- Mg2CdZnSe4 (space group R-3m): DFT (PBEsol) (remark: without LO-TO splitting) top optical phonon 305 cm⁻¹
- Si₅Ge₃Sn₂ (space group R3m, #160), (0001) plane strained biaxially by +1.5%: DFT (PBE) volume 24.9 Å³ per atom
- Ti₅Ge₃ (space group P6₃/mcm, #193): DFT (PBEsol) volume 15.7 Å³ per atom [expt.: volume 16.06 Å³/atom (diffraction)]
- Ca₂ZrSnO₆ (space group P4/mmm, #123): DFT-LDA calculated band gap 2.41 eV
- YScInN₃ (space group I4mm, #107), under biaxial strain of +2% in the (100) plane, other dimensions fixed: PET-OMAD-S (machine-learned potential) (remark: without LO-TO splitting) top optical phonon 553 cm⁻¹
- Ge₃C₅ (space group Cm, #8): GFN1-xTB (tight binding) volume 13.5 Å³ per atom
- CdZnTe₂ (space group P4̄m2, #115), (110) plane strained biaxially by -1.2%: bond-order (force field) volume 30.2 Å³ per atom
- ZrSiO₄ (space group P3̄m1, #164): DFT (PBE) energy of formation -2.86 eV per atom [expt.: ZrSiO4 (zircon, I41/amd): formation enthalpy -2034.2 kJ/mol (298.15 K)]